Calculated properties

We ran HISS on GaAl₃Ca₄As₄O₄ in Cm and found that its calculated band gap is 2.81 eV.
We ran HSE06 on a (10-10) slab of CsBr in P6₃/mmc (12.9 Å thick film) and found that its calculated band gap is 4.81 eV. Experiment gives bulk CsBr (CsCl type, Pm-3m) a band gap of 7.3 eV (mostly low-temperature values).
When a slab model of the (001) surface of Ni₅Pt₆Mo (approximately 11 Å in thickness, {110}-oriented with respect to the parent tetragonal axes) is calculated with LDA, the calculated band gap is 0.00 eV.
We ran rev-vdW-DF2 on In4AlGaP2Bi4 in C222 and found that its calculated band gap is 0.00 eV.
When a (101) slab of IrRu₂Si₃ in P4/mmm (11.2 Å thick film) is calculated with r2SCAN+SOC, the calculated band gap is 0.00 eV.
When the (010) surface of BaPt2InSn in P21/m (9.3 Å film) is calculated with HSE06, the calculated band gap is 0.00 eV.
When Zn₂SrGe₂ in P4/nmm is calculated with HSE12s, the calculated band gap is 0.00 eV. Experiment gives Zn2SrGe2 (I4/mmm) a band gap of 0 eV (metallic, no gap).
We ran HSE06 on SnAlIr₂Fe₁₂ in P2/m and found that its calculated band gap is 0.00 eV.
We ran r²SCAN on Pd₄Nb in I4/m and found that its calculated band gap is 0.00 eV.
We ran r²SCAN on a (100) slab of Pd₂RhFe₃ in Cmmm (3.8 Å thick film) and found that its calculated band gap is 0.00 eV.
When a (11-20) slab of Zn₂HgS₃ in R3m (5.8 Å thick film) is calculated with HSE06, the calculated band gap is 2.94 eV.
When a (100) slab of CdLiPSe₄ in I-4 (9.3 Å thick film) is calculated with MGGAC, the calculated band gap is 2.80 eV.